Computed values

[r2SCAN] rhombohedral Mg2SiGe2 (R3m): density of states within about 0.2 eV of the Fermi level = 0.321 states/eV per atom
[r2SCAN] tetragonal Nb4C5 (I4/m), fixed Nb4N5 cell: density of states within about 0.2 eV of the Fermi level = 0.378 states/eV per atom
[r2SCAN] Co3Rh3Pt2 (Pmm2), on the lattice of Fe3Co3Pt2: density of states within about 0.2 eV of the Fermi level = 0.719 states/eV per atom, spin polarisation near the Fermi level = -31.07 %, largest spin moment on one atom = 2.148 μB
[SG4] La2AgAuGa4 (Amm2): density of states within about 0.2 eV of the Fermi level = 0.360 states/eV per atom
[HSE06] tetragonal TaAg2Cu (P4/mmm): density of states within about 0.2 eV of the Fermi level = 0.395 states/eV per atom, mean Fermi velocity = 7.371 10⁵ m/s
[r2SCAN] SrTeSe2 (P4mm) (remark: doubtful: the k-mesh, or the interpolation on it, may be too coarse): density of states within about 0.2 eV of the Fermi level = 0.014 states/eV per atom
[r2SCAN] hexagonal HgTe (P63/mmc), under an applied pressure of 1 GPa (remark: doubtful: it relaxed to a cell whose proportions differ from the given one's by over 8%): density of states within about 0.2 eV of the Fermi level = 0.432 states/eV per atom, mean Fermi velocity = 2.176 10⁵ m/s
[r2SCAN] YPd2P2 (P4/nmm): density of states within about 0.2 eV of the Fermi level = 0.260 states/eV per atom
[r2SCAN] monoclinic ordered W0.25Mo0.75 (P2/m): density of states within about 0.2 eV of the Fermi level = 0.528 states/eV per atom, mean Fermi velocity = 7.562 10⁵ m/s
[v2-sregTM] monoclinic Ba3Ga4Si2 (C2/m): density of states within about 0.2 eV of the Fermi level = 0.465 states/eV per atom
[MS-PBEl] tetragonal CaAuGa6 (P4/mmm), +3% equibiaxial strain in (001) (remark: doubtful: the k-mesh, or the interpolation on it, may be too coarse): density of states within about 0.2 eV of the Fermi level = 0.307 states/eV per atom
[r²SCAN+rVV10] hexagonal SnTe2 (P63/mmc) (remark: doubtful): density of states within about 0.2 eV of the Fermi level = 0.368 states/eV per atom, energy relative to the pyrite structure = 60.89 meV/atom
[LDA] cubic Ba4Ni (Pm-3m): density of states within about 0.2 eV of the Fermi level = 0.834 states/eV per atom, shear modulus (Hill average) = 9.28 GPa, Young's modulus (Hill average) = 24.31 GPa, elastic constant C11 = 30.10 GPa, elastic constant C12 = 16.78 GPa, elastic constant C44 = 11.60 GPa
[PBEsol] orthorhombic Ti3NbCN2 (Imm2): density of states within about 0.2 eV of the Fermi level = 0.559 states/eV per atom
[r2SCAN] tetragonal CrPt7 (I4/mmm), -3% uniaxial strain parallel to [001]: density of states within about 0.2 eV of the Fermi level = 1.264 states/eV per atom, spin polarisation near the Fermi level = 36.33 %, largest spin moment on one atom = 3.101 μB, uniaxial stress, positive in tension = -5.292 GPa
[r2SCAN] Mo2In2C (P63/mmc): density of states within about 0.2 eV of the Fermi level = 0.469 states/eV per atom
[WC] FeB-type TiSi (Pnma): density of states within about 0.2 eV of the Fermi level = 0.311 states/eV per atom
[HLE17] orthorhombic Hf2Ti2In (Pmmm), -2% equibiaxial strain in (001): density of states within about 0.2 eV of the Fermi level = 1.519 states/eV per atom
[LDA] B2 CoFe (Pm-3m), +4.5% equibiaxial strain in (110): density of states within about 0.2 eV of the Fermi level = 0.917 states/eV per atom, mean Fermi velocity = 3.258 10⁵ m/s, spin polarisation near the Fermi level = -64.98 %, largest spin moment on one atom = 2.656 μB, magnetocrystalline anisotropy (positive for an easy axis) = -0.074 meV/atom, magnetocrystalline anisotropy per volume (positive for an easy axis) = -1.060 MJ/m³ [lab value: unstrained Fe0.5Co0.5 (alloy): magnetic anisotropy constant -0.0068 MJ/m³ (293 K, K1); unstrained CoFe (Pm-3m): ordered moment 2.8 μB (for Fe, ordered alloy, approximate, neutron diffraction and magnetization)]
[PBEsol] cubic KOsO3 (Pm-3m): density of states within about 0.2 eV of the Fermi level = 0.570 states/eV per atom, shear modulus (Hill average) = 113.1 GPa, Young's modulus (Hill average) = 289.0 GPa, elastic constant C11 = 416.0 GPa, elastic constant C12 = 117.6 GPa, elastic constant C44 = 93.82 GPa
[HSE06+D3(BJ)] HfNbPtS6 (P3m1), +2% uniaxial strain along [11-20], other dimensions held: density of states within about 0.2 eV of the Fermi level = 0.184 states/eV per atom
[HSE03+SOC] monoclinic TiRh2Al5 (Cm), +0.8% uniaxial strain parallel to [001]: density of states within about 0.2 eV of the Fermi level = 0.403 states/eV per atom
[HSE06] AuCu3 (Pmm2): density of states within about 0.2 eV of the Fermi level = 0.240 states/eV per atom, mean Fermi velocity = 12.04 10⁵ m/s
[PBEsol] tetragonal Nb3Al4 (I4/mmm): density of states within about 0.2 eV of the Fermi level = 0.794 states/eV per atom
[r2SCAN] orthorhombic Mg2AlSi2 (Immm): density of states within about 0.2 eV of the Fermi level = 0.311 states/eV per atom
[HSE06] tetragonal LuGa2Al2 (I4/mmm): density of states within about 0.2 eV of the Fermi level = 0.287 states/eV per atom
[MS-B86bl] orthorhombic CdSr2RhO5 (Immm), -2.25% equibiaxial strain in (001): density of states within about 0.2 eV of the Fermi level = 0.205 states/eV per atom
[PBEsol] tetragonal ThCuPO (P4/nmm), +2% equibiaxial strain in (110): density of states within about 0.2 eV of the Fermi level = 0.056 states/eV per atom, energy relative to the unstrained cell = 9.298 meV/atom, mean in-plane stress, positive in tension = 4.866 GPa
[MS1] In2Cu2Sn3 (I4/mmm), on the lattice of In2Au2Sn3: density of states within about 0.2 eV of the Fermi level = 0.420 states/eV per atom
[mBEEF] Ca2ZnSi (Fm-3m): density of states within about 0.2 eV of the Fermi level = 0.190 states/eV per atom, mean Fermi velocity = 4.002 10⁵ m/s
[revTPSS] eta-AuSn4 (Ccce), +1.2% uniaxial strain parallel to [100]: density of states within about 0.2 eV of the Fermi level = 0.460 states/eV per atom
[PBEsol] rhombohedral Cr2Te3 (R-3), fixed Ti2Te3 cell: density of states within about 0.2 eV of the Fermi level = 0.311 states/eV per atom, spin polarisation near the Fermi level = 72.03 %, largest spin moment on one atom = 3.197 μB [lab value: unstrained Cr2Te3 (trigonal, Cr-deficient NiAs-type, P-31c): ordered moment 2.6 μB (for Cr, neutron diffraction)]